Calculated properties

According to PBEsol, SbAsTe3 (space group P1) has a volume of 31.1 Å³/atom.
At the PET-MAD-S 1.6 (machine-learned potential) level, La2AgAuO4 (space group P-1) (+2% uniaxial strain along [010]) shows a volume of 18.4 Å³/atom.
According to r²SCAN, Mg2Cd2S3Se (space group R3m) has a volume of 24.9 Å³/atom.
At the EAM (force field) level, PtCo2Ni9 (space group P4/mmm) (at 4 GPa) shows a volume of 10.9 Å³/atom.
According to PBEsol, NaCl-type zinc monosulfide has a volume of 15.8 Å³/atom. In experiments on ZnS (8-layer polytype, P63mc), the volume is 19.71 Å³/atom (diffraction).
At the PBEsol level, Ta3Mo5 (space group R32) shows a volume of 16.4 Å³/atom.
According to PET-MAD-S 1.6 (machine-learned potential), AgAuGa2Se4 (space group C2) has a volume of 24.7 Å³/atom.
According to SevenNet-0 (machine-learned potential), ZrFeRh4 (space group F-43m) has a volume of 15.7 Å³/atom.